First-principles data

At the HSEsol level, Ba6Ni5O15 (R32) shows a highest spin magnetic moment among all atomic sites of 1.685 μ_B.

According to rSCAN, rhombohedral CoGeO3 (#155) (FM state) has a highest spin magnetic moment among all atomic sites of 2.599 μ_B. In experiments on CoGeO3 (C2/c), the ordered moment is 2.86 μB (single crystal, for Co, 3 K, single-crystal neutron diffraction).

According to HISS, rhombohedral Mn3Cu3Se8 (#166) (up-up-down magnetic order) has a highest spin magnetic moment among all atomic sites of 3.703 μ_B.

According to optPBE-vdW, tetragonal Ru2Ir9Co (#123) (-1% (100) biaxial strain) (remark: doubtful) has a highest spin magnetic moment among all atomic sites of 0.377 μ_B.

According to PBEsol, cubic CmO2 (#225) (-1.5% (111) biaxial strain, out-of-plane dimension fixed) has a highest spin magnetic moment among all atomic sites of 6.011 μ_B, a strain energy of 8.355 meV per atom and an average of the two in-plane principal stresses (tension taken as positive) of -6.732 GPa.

At the PBEsol level, monoclinic Rb2PuO2Cl4 (#12) (+1.6% (001) biaxial strain) shows a highest spin magnetic moment among all atomic sites of 1.629 μ_B, a strain energy of 0.969 meV per atom and an average of the two in-plane principal stresses (tension taken as positive) of 0.357 GPa.

At the vdW-DF-cx level, rhombohedral BiFeO3 (#161) ([0001]–[11-20] shear strain: +3.6%) shows a highest spin magnetic moment among all atomic sites of 3.699 μ_B. When unstrained BiFeO3 (perovskite, R3c) is measured, the ordered moment is 3.7 μB (for Fe, neutron diffraction).

According to DSH, trigonal NaCrSe2 (#164) has a highest spin magnetic moment among all atomic sites of 3.185 μ_B. Measurements on NaCrSe2 (R-3m) find an ordered moment of 2.3 μB (for Cr, neutron diffraction).

According to LDA+U, trigonal Sr2CoZnO2S2 (#156) has a highest spin magnetic moment among all atomic sites of 2.488 μ_B.

According to PBEsol, tetragonal ErPS4 (#141) has a highest spin magnetic moment among all atomic sites of 2.704 μ_B.

According to SCAN+rVV10, monoclinic Fe2Pt3Pd2 (#12) (parallel magnetic moments) has a highest spin magnetic moment among all atomic sites of 3.257 μ_B.

According to SCAN+rVV10, Co2Pt2NiAl5 (Amm2) (+2.4% uniaxial strain along [010]) (remark: doubtful) has a highest spin magnetic moment among all atomic sites of 1.073 μ_B.

At the HSE03 level, orthorhombic TiVO4 (#26) (-0.75% (001) biaxial strain) shows a highest spin magnetic moment among all atomic sites of 1.030 μ_B.

At the PBEsol level, CsCrTe2 (R3m) (at 2 GPa) shows a highest spin magnetic moment among all atomic sites of 3.031 μ_B, a MCA energy (positive for easy-axis anisotropy) of 0.075 meV per atom, a volumetric magnetocrystalline anisotropy Kmc (positive for easy axis, negative for easy plane) of 0.407 MJ/m³ and an orbital part of the moment on the most strongly magnetic element of 0.039 μ_B.

At the HISS level, monoclinic Fe7Si2O12 (#15) shows a highest spin magnetic moment among all atomic sites of 4.084 μ_B.

According to r2SCANh, rhombohedral Y6IrO12 (#148) has a highest spin magnetic moment among all atomic sites of 1.733 μ_B.

At the rMS-RPBEl level, PdFeCl4 (I-4) (spins up-down-up-down) shows a highest spin magnetic moment among all atomic sites of 3.480 μ_B.

At the LDA level, tetragonal CsRbReO4 (#82) shows a highest spin magnetic moment among all atomic sites of 0.529 μ_B.

According to r2SCAN, tetragonal EuFCl (#129) (+2% axial strain in the [001] direction) has a highest spin magnetic moment among all atomic sites of 6.598 μ_B, a strain energy of 1.005 meV per atom and a uniaxial tensile stress (negative in compression) of 1.000 GPa.

At the r2SCAN+rVV10 level, rhombohedral Mn3WO6 (#148) (remark: not the ground state) shows a highest spin magnetic moment among all atomic sites of 4.479 μ_B and a median ħω of optical transitions of 4.737 eV. In experiments on Mn3WO6 (Ni3TeO6-type, R3), the ordered moment is 4.2 μB (for Mn, 5 K, neutron powder diffraction).

According to mTASK, tetragonal Tl2NiCl5 (#107) has a highest spin magnetic moment among all atomic sites of 0.927 μ_B.

According to mBJ, monoclinic CuGeF4 (#15) has a highest spin magnetic moment among all atomic sites of 0.858 μ_B.

According to EV93, tetragonal Sr3NiN2O (#123) (+1.5% (001) biaxial strain, out-of-plane dimension fixed) has a highest spin magnetic moment among all atomic sites of 1.023 μ_B.

At the OFR2 level, monoclinic Au2Co2TeO6 (#12) (+1.5% (010) biaxial strain) shows a highest spin magnetic moment among all atomic sites of 2.593 μ_B.